With r²SCAN, we obtain for auricupride (Cu₃Au) an isotropic shear modulus of 51.3 GPa, an isotropic Young's modulus of 139 GPa, a C11 of 200 GPa, a C33 of 200 GPa, a C44 of 74.2 GPa and a C66 of 74.2 GPa. When it is measured, the C11 is 190.7 GPa (single crystal) and the C44 is 66.3 GPa (single crystal). When Cu3Au (fcc, Fm-3m) is measured, the Young's modulus is 114.74 GPa (polycrystal).

Calculations on 2H-MoSe₂ (P6₃/mmc) with MS2 yield an isotropic shear modulus of 23.6 GPa, an isotropic Young's modulus of 56.2 GPa, a ν_iso of 0.189, a C11 of 170 GPa, a C12 of 37.7 GPa and a C13 of 3.2 GPa. When it is measured, the C11 is 191 GPa (single crystal, micro-Brillouin light scattering) and the C12 is 49 GPa (single crystal, micro-Brillouin light scattering).

With vdW-DF-cx, we obtain for cubic SrGeO₃ an isotropic shear modulus of 129 GPa, an isotropic Young's modulus of 311 GPa, a ν_iso of 0.209, a C11 of 314 GPa, a C12 of 111 GPa and a C13 of 111 GPa.

Calculations on beta-Ga₂O₃ with vdW-DF2 yield an isotropic shear modulus of 63.5 GPa, an isotropic Young's modulus of 165 GPa, a ν_iso of 0.303, a C11 of 197 GPa, a C12 of 101 GPa and a C13 of 96.7 GPa. In the lab, Ga2O3 (C2/m) shows a shear modulus of 88 GPa (β, Voigt average from measured single-crystal stiffnesses), a Young's modulus of 228 GPa (β, 298 K, Voigt average of measured single-crystal stiffnesses) and a Poisson's ratio of 0.31 (single crystal, resonant ultrasound spectroscopy).

With r²SCAN, we obtain for orthorhombic CrOCl (Pmmn) an isotropic shear modulus of 26.3 GPa, an isotropic Young's modulus of 63.7 GPa, a ν_iso of 0.212, a C11 of 182 GPa, a C12 of 31.7 GPa and a C13 of 6.8 GPa.

With BEEF-vdW, we obtain for β-brass (CuZn) (Pm-3m) an isotropic shear modulus of 33.3 GPa, an isotropic Young's modulus of 90.1 GPa, a ν_iso of 0.355, a C11 of 113 GPa, a C12 of 98.4 GPa and a C13 of 98.4 GPa. In the lab, CuZn (Pm-3m) shows a shear modulus of 36.9 GPa (298 K, Hill average of single-crystal elastic constants, ultrasonic), a Poisson's ratio of 0.356 (298 K, adiabatic, Hill average of single-crystal elastic constants, ultrasonic), a C11 of 129.1 GPa (single crystal) and a C12 of 110 GPa (B2, single crystal, 298 K). In the lab, CuZn (bcc) shows a Young's modulus of 98.067 GPa (polycrystal).

With optB88-vdW, we obtain for marcasite-type FeSe₂ (Pnnm) an isotropic shear modulus of 90.4 GPa, an isotropic Young's modulus of 216 GPa, a ν_iso of 0.195, a C11 of 216 GPa, a C12 of 44.7 GPa and a C13 of 82.4 GPa.

With BLYP, we obtain for Cr (Im-3m) an isotropic shear modulus of 107 GPa, an isotropic Young's modulus of 263 GPa, a ν_iso of 0.229, a C11 of 385 GPa, a C12 of 50.9 GPa and a C13 of 50.9 GPa. In the lab, it shows a shear modulus of 114.72 GPa (cubic, 298 K), a Young's modulus of 279 GPa (293 K), a Poisson's ratio of 0.212 (300 K), a C11 of 350 GPa (bcc) and a C12 of 67.8 GPa (single crystal, 293 K).

Calculations on monoclinic LaPO₄ with vdW-DF3-opt2 yield an isotropic shear modulus of 53.3 GPa, an isotropic Young's modulus of 139 GPa, a ν_iso of 0.299, a C11 of 249 GPa, a C12 of 71.0 GPa and a C13 of 67.8 GPa. In the lab, it shows a shear modulus of 52 GPa (monazite), a Young's modulus of 133 GPa (polycrystal) and a Poisson's ratio of 0.28 (monazite).

Calculations on rocksalt NaBr with rVV10 yield an isotropic shear modulus of 13.0 GPa, an isotropic Young's modulus of 33.1 GPa, a ν_iso of 0.268, a C11 of 50.1 GPa, a C12 of 10.6 GPa and a C13 of 10.6 GPa. When it is measured, the shear modulus is 11 GPa (cubic, 293 K, polycrystal average from single-crystal data), the Young's modulus is 29 GPa, the Poisson's ratio is 0.27 (single crystal, 300 K, isotropic average of handbook single-crystal elastic constants), the C11 is 40 GPa (cubic, single crystal, 298 K) and the C12 is 10.29 GPa (300 K).

Calculations on CoPdO₂ delafossite with r²SCAN+U yield an isotropic shear modulus of 97.8 GPa, an isotropic Young's modulus of 257 GPa, a ν_iso of 0.312, a C11 of 350 GPa, a C12 of 129 GPa and a C13 of 134 GPa.

With PBE, we obtain for orthorhombic CsPbBr₃ (Pnma) an isotropic shear modulus of 6.58 GPa, an isotropic Young's modulus of 17.5 GPa, a ν_iso of 0.329, a C11 of 26.5 GPa, a C12 of 10.2 GPa and a C13 of 16.0 GPa. Measurements on it find a Young's modulus of 15.8 GPa.

Calculations on rocksalt CsH with vdW-DF3-opt2 yield an isotropic shear modulus of 7.43 GPa, an isotropic Young's modulus of 18.0 GPa, a ν_iso of 0.213, a C11 of 28.4 GPa, a C12 of 1.5 GPa and a C13 of 1.5 GPa.

Calculations on orthorhombic AlO(OH) (Pmn2₁) with LAK yield an isotropic shear modulus of 137 GPa, an isotropic Young's modulus of 318 GPa, a ν_iso of 0.160, a C11 of 438 GPa, a C12 of 70.7 GPa and a C13 of 110 GPa. When it is measured, the shear modulus is 145.2 GPa (single crystal, Brillouin scattering).

With LDA, we obtain for paraelectric SbSI an isotropic shear modulus of 14.5 GPa, an isotropic Young's modulus of 36.6 GPa, a ν_iso of 0.265, a C11 of 40.6 GPa, a C12 of 16.2 GPa and a C13 of 10.8 GPa.

With r²SCAN0, we obtain for cubic SrCl₂ an isotropic shear modulus of 15.5 GPa, an isotropic Young's modulus of 41.1 GPa, a ν_iso of 0.322, a C11 of 75.5 GPa, a C12 of 19.9 GPa and a C13 of 19.9 GPa. Measurements on it find a shear modulus of 14.34 GPa (fluorite, single crystal, 300 K, isotropic Hill average from single-crystal elastic constants, ultrasonic pulse), a Poisson's ratio of 0.327 (fluorite, 298 K, Hill average of single-crystal constants, Brillouin scattering elastic constants), a C11 of 68 GPa (fluorite, single crystal, 300 K, ultrasonic) and a C12 of 16 GPa (fluorite, single crystal, 300 K, ultrasonic).

With PBEsol, we obtain for monoclinic MnSiO₃ (P2₁/c) an isotropic shear modulus of 38.8 GPa, an isotropic Young's modulus of 100 GPa, a ν_iso of 0.291, a C11 of 111 GPa, a C12 of 47.0 GPa and a C13 of 60.7 GPa.

Calculations on skutterudite CeRu₄Sb₁₂ with optB86b-vdW yield an isotropic shear modulus of 57.7 GPa, an isotropic Young's modulus of 145 GPa, a ν_iso of 0.258, a C11 of 206 GPa, a C12 of 46.6 GPa and a C13 of 46.6 GPa. When it is measured, the C11 is 152 GPa (filled skutterudite, single crystal, 77 K, ultrasonic phase comparison).

Calculations on SmAlO3 (Pnma) with r²SCAN yield an isotropic shear modulus of 125 GPa, an isotropic Young's modulus of 309 GPa, a ν_iso of 0.242, a C11 of 314 GPa, a C12 of 109 GPa and a C13 of 115 GPa. When it is measured, the shear modulus is 123 GPa (perovskite, isotropic aggregate value).

With PBE+D3, we obtain for inverse spinel NiFe₂O₄ (Imma) (remark: D3 may have made this false) an isotropic shear modulus of 60.2 GPa, an isotropic Young's modulus of 163 GPa and a ν_iso of 0.352. In experiments on NiFe2O4 (Fd-3m), the shear modulus is 73.4 GPa (polycrystal, 298 K), the Young's modulus is 180 GPa and the Poisson's ratio is 0.327 (polycrystal, 298 K).

With PBE+D3, we obtain for zinc-blende InSb (F-43m) an isotropic shear modulus of 19.9 GPa, an isotropic Young's modulus of 51.5 GPa, a ν_iso of 0.293, a C11 of 58.7 GPa, a C12 of 32.9 GPa and a C13 of 32.9 GPa. Experiment gives it a shear modulus of 22.1 GPa (isotropic average of measured elastic constants), a Young's modulus of 61.9 GPa (zincblende, isotropic polycrystal average), a Poisson's ratio of 0.298 (isotropic average of measured elastic constants), a C11 of 67.2 GPa (zincblende, 298 K) and a C12 of 36.5 GPa (cubic).

Calculations on clinopyroxene CaMgSi₂O₆ with r²SCAN yield an isotropic shear modulus of 73.6 GPa, an isotropic Young's modulus of 182 GPa, a ν_iso of 0.237, a C11 of 214 GPa, a C12 of 74.9 GPa and a C13 of 59.2 GPa. Experimentally, it has a shear modulus of 67 GPa (pyroxene, 300 K), a Young's modulus of 170 GPa (diopside, sintered bioceramic) and a Poisson's ratio of 0.26 (diopside, isotropic mean value for mineral).

Calculations on rock-salt YS (Fm-3m) with PBE+D3 yield an isotropic shear modulus of 47.2 GPa, an isotropic Young's modulus of 123 GPa, a ν_iso of 0.300, a C11 of 259 GPa, a C12 of 23.9 GPa and a C13 of 23.9 GPa. As measured, it has a shear modulus of 48.9 GPa (from the elastic constants, on a single crystal), a Young's modulus of 125.5 GPa (single crystal, isotropic average of ultrasonic single-crystal elastic constants), a Poisson's ratio of 0.284 (NaCl type, polycrystal), a C11 of 250 GPa and a C12 of 20 GPa.

With OFR2, we obtain for Tl (P63/mmc) an isotropic shear modulus of 6.18 GPa, an isotropic Young's modulus of 17.5 GPa, a ν_iso of 0.417, a C11 of 40.0 GPa, a C12 of 33.0 GPa and a C13 of 29.0 GPa. When it is measured, the shear modulus is 2.8 GPa (hexagonal), the Young's modulus is 8 GPa (hcp), the Poisson's ratio is 0.45 (α-Tl, hcp), the C11 is 41.9 GPa (α-Tl, hcp), the C12 is 35.4 GPa (alpha, hcp, single crystal, 295 K, adiabatic) and the C13 is 29 GPa (single crystal, 300 K).

With optB88-vdW, we obtain for GaAs an isotropic shear modulus of 40.2 GPa, an isotropic Young's modulus of 98.9 GPa, a ν_iso of 0.231, a C11 of 98.6 GPa, a C12 of 42.6 GPa and a C13 of 42.6 GPa. As measured, it has a shear modulus of 46.6 GPa, a Young's modulus of 117 GPa, a Poisson's ratio of 0.24, a C11 of 119 GPa (cubic, 298 K) and a C12 of 53.8 GPa (cubic, single crystal).

Calculations on B1 BaSe with PBE+D3 yield an isotropic shear modulus of 22.4 GPa, an isotropic Young's modulus of 56.3 GPa, a ν_iso of 0.260, a C11 of 92.4 GPa, a C12 of 12.4 GPa and a C13 of 12.4 GPa.

With vdW-DF2, we obtain for cubic BAs (F-43m) an isotropic shear modulus of 114 GPa, an isotropic Young's modulus of 254 GPa, a ν_iso of 0.117, a C11 of 239 GPa, a C12 of 46.6 GPa and a C13 of 46.6 GPa. Experiment gives it a shear modulus of 128 GPa (cubic), a Young's modulus of 388 GPa (cubic, single crystal), a Poisson's ratio of 0.22 (cubic), a C11 of 285 GPa (cubic, single crystal, 298 K) and a C12 of 79.5 GPa (cubic, single crystal, 298 K).

With PBE, we obtain for C54-TiSi₂ an isotropic shear modulus of 112 GPa, an isotropic Young's modulus of 266 GPa, a ν_iso of 0.188, a C11 of 311 GPa, a C12 of 27.8 GPa and a C13 of 83.7 GPa. Measurements on it find a shear modulus of 115 GPa, a Young's modulus of 255.6 GPa (orthorhombic) and a Poisson's ratio of 0.24.

With revPBE+D3, we obtain for orthorhombic MgCr₂O₄ (Cmcm) an isotropic shear modulus of 101 GPa, an isotropic Young's modulus of 257 GPa, a ν_iso of 0.276, a C11 of 347 GPa, a C12 of 114 GPa and a C13 of 72.1 GPa.

With PBE0, we obtain for cubic CeOs₄P₁₂ (Im3̄) an isotropic shear modulus of 133 GPa, an isotropic Young's modulus of 328 GPa, a ν_iso of 0.228, a C11 of 381 GPa, a C12 of 111 GPa and a C13 of 111 GPa.

Calculations on cubic Laves phase YAl₂ with PBE0 yield an isotropic shear modulus of 73.4 GPa, an isotropic Young's modulus of 171 GPa, a ν_iso of 0.168, a C11 of 193 GPa, a C12 of 32.3 GPa and a C13 of 32.3 GPa. Experiment gives it a C11 of 171 GPa.

Calculations on rhombohedral Sb (R3̄m) with AM05 yield an isotropic shear modulus of 29.4 GPa, an isotropic Young's modulus of 71.1 GPa, a ν_iso of 0.208, a C11 of 101 GPa, a C12 of 23.5 GPa and a C13 of 23.4 GPa. As measured, Sb (R-3m) has a shear modulus of 19.3 GPa, a Young's modulus of 77.47 GPa, a Poisson's ratio of 0.33 (293 K), a C11 of 99.4 GPa (295 K, quoted from Pace et al.), a C12 of 30.9 GPa (295 K, quoted from Pace et al.) and a C13 of 26.1 GPa (trigonal, single crystal, 298 K, adiabatic).